Q: What does DFT (PBEsol) give for the (110) facet of ZnAgYLa [F-43m] (t_film = 10.3 Å)?
A: The electronic density of states near the Fermi level (within about 0.2 eV) is 1.007 states/eV per atom.

Task: estimate the DFT (PBEsol) result for a neutral vacant Ni site (site 2 of 3) in Ni5PdFe4 [Pmmm] (40-site supercell, all Δμ = 0 relative to the elemental phases).
Answer: defect formation enthalpy ΔH_f 2.2 eV

Task: estimate the hybrid DFT (HSE06) result for Ga4Al20SiAs11Sb12 [P3m1].
Answer: calculated maximum gap around the Fermi energy 0.929 eV and calculated energy separation between the highest filled and lowest empty states 0.000 eV

Q: What does DFT (r2SCAN) give for a slab cut parallel to the (110) plane of AgIr2Mg3 (film thickness ~11 Å, plane indexed on the ordered lattice)?
A: The electronic density of states near the Fermi level (within about 0.2 eV) is 0.384 states/eV per atom.

Task: estimate the HSE12s result for Nb on the Mo site in Al12Mo [Im-3] (site fraction 1/4) (remark: doubtful).
Answer: electronic density of states near the Fermi level (within about 0.4 eV) 0.298 states/eV per atom

Q: What does hybrid DFT (HSE06) give for the (001) facet of Cu6PdPt5 [P2/m] (t_film = 13.0 Å)?
A: The work function φ is 5.3 eV.

Q: What does hybrid DFT (HSE06) give for the (100) facet of Ga2PdPtCa [P4/nmm] (t_film = 8.2 Å)?
A: The calculated band-gap energy is 0.0 eV.

Task: estimate the r2SCAN+D3(BJ) result for Br on the Se site in Cd2SSe [P-4m2] (site fraction 1/8).
Answer: substitution energy 0.7 eV

Q: What does DFT (r2SCAN) give for W2Si [P-31m]?
A: The cell volume per atom is 18 Å3/atom.

Q: What does v2-sregTM give for the (110) facet of W8Ti [I4/mmm] (t_film = 13.4 Å)?
A: The electronic density of states near the Fermi level (within about 0.2 eV) is 0.478 states/eV per atom.

Q: What does DFT (r2SCAN) give for SnZnCs2TeSe3 [Cm]?
A: The isotropic aggregate V_S is 1.510 km/s and the elastic Debye temperature θ_D is 153.6 K.

Q: What does rev-vdW-DF2 give for a neutral vacant Al site (site 4 of 4) in Al4CdP4Se [R3m] (cell size N_atoms = 40)?
A: The total spin moment m_s of the cell is 1 Bohr magnetons and the highest spin moment of any atom is 0.109 Bohr magnetons.

Q: What does HSE12s give for As on the Nb site in D022 Al3Nb (20% As doping)?
A: The electronic density of states near the Fermi level (within about 0.4 eV) is 0.176 states/eV per atom.

Task: estimate the BEEF-vdW result for a neutral H interstitial defect in ZrHf3C4 [P4/mmm] (cell size N_atoms = 32).
Answer: electronic density of states near the Fermi level (within about 0.4 eV) 0.146 states/eV per atom

Q: What does r2SCANh give for BaSrMg4Ti4O14 [Cm] (remark: doubtful: it includes the strain energy of another functional's geometry)?
A: The excess enthalpy over a mechanical mixture of Cm SrMg2Ti2O7 and Cm BaMg2Ti2O7 is 1.131 meV per atom.

Task: estimate the r2SCAN+D3(BJ) result for a neutral Ge vacancy (site 1 of 2) in Ge3SiC4 [P-6m2] (32-atom cell).
Answer: average outward displacement of the defect's nearest neighbors -0.022 Å and maximum host-atom displacement Δr_max 0.088 Å

Task: estimate the DFT (r2SCAN) result for the (11-20) facet of GaBiTeO6 [P312] (t_film = 10.4 Å).
Answer: ionisation energy 7.3 eV

Q: What does PET-MAD-S 1.6+D3(BJ) (machine-learned potential) give for Li2TeI6 [R-3] (remark: without LO-TO splitting)?
A: The maximum zone-center phonon frequency (no LO-TO splitting) is 243 1/cm.

Q: What does DFT (r2SCAN) give for the (010) facet of IrCeSr2O6 [P21/c] (t_film = 8.8 Å)?
A: The work function φ is 4.1 eV.

Task: estimate the DFT (r2SCAN) result for Cu substituting for W in Ba2WO5 [Pnma] (1 in 4).
Answer: total spin moment m_s of the cell 1 Bohr magnetons and highest spin moment of any atom 0.627 Bohr magnetons

Task: estimate the DFT (LDA) result for a neutral Ta-on-Pt antisite defect (next to 8 Pt and 4 V) in Pt6VTa [P4/mmm] (cell size N_atoms = 32).
Answer: electronic density of states near the Fermi level (within about 0.4 eV) 0.925 states/eV per atom, spin polarization near the Fermi level 45.05 %, total spin moment m_s of the cell 7.183 Bohr magnetons and highest spin moment of any atom 1.512 Bohr magnetons

Q: What does r2SCAN+D3(BJ) give for the (010) facet of PdBaCl4 [Pbcn] (t_film = 6.2 Å)?
A: The calculated band-gap energy is 1.7 eV.

Task: estimate the HISS result for Cu3LaP2 [C2/m].
Answer: electronic density of states near the Fermi level (within about 0.4 eV) 0.126 states/eV per atom

Q: What does DFT (r2SCAN) give for Ir on the Pt site (next to 8 Pt and 4 Zn) in ZnPd2Pt5 [I4/mmm] (site fraction 1/25)?
A: The electronic density of states near the Fermi level (within about 0.4 eV) is 0.883 states/eV per atom.

Task: estimate the DFT (r2SCAN) result for Ga4Ni2Ca3 [C2/m].
Answer: minimum interatomic distance 2.361 Å

Q: What does optB88-vdW give for a neutral vacant Ta site in BiPd6Ta [P4/mmm] (cell size N_atoms = 32)?
A: The electronic density of states near the Fermi level (within about 0.4 eV) is 0.451 states/eV per atom.

Q: What does hybrid DFT (HSE06) give for Te on the Se site (site 6 of 6) in SnPSe3 [Pc] (4.17% Te doping) (remark: doubtful: the cells may differ in a second way, such as a distortion that only some of them made, so their differences needn't come from the stated change)?
A: The calculated maximum gap around the Fermi energy is 1.834 eV and the calculated energy separation between the highest filled and lowest empty states is 1.834 eV.
Experiment gives undoped SnPSe3 (Pc) a band gap of 2.0 eV (77 K).

Task: estimate the DFT (PBEsol) result for AlCuGe [F-43m].
Answer: cell volume per atom 16 Å3/atom

Task: estimate the WC result for Cd4TeS2Se [Cm] (remark: doubtful: it includes the strain energy of another functional's geometry).
Answer: excess enthalpy over a mechanical mixture of Cm Cd4S3Se and Cm Cd4Te3Se 20.48 meV per atom

Q: What does DFT (PBEsol) give for Ge on the Al site in AlVSc2O6 [R3] (site fraction 1/4)?
A: The electronic density of states near the Fermi level (within about 0.4 eV) is 0.352 states/eV per atom, the spin polarization near the Fermi level is 99.93 %, the total spin moment m_s of the cell is 9 Bohr magnetons and the highest spin moment of any atom is 1.637 Bohr magnetons.

Task: estimate the hybrid DFT (HSE06) result for a slab cut parallel to the (10-10) plane of SnAs (thickness ≈ 10 Å, Au substituted for the outermost As).
Answer: calculated band-gap energy 0.0 eV

Task: estimate the hybrid DFT (HSE06) result for In substituting for Co in Co2ZrSi2 [I4/mmm] (10% In).
Answer: electronic density of states near the Fermi level (within about 0.4 eV) 0.346 states/eV per atom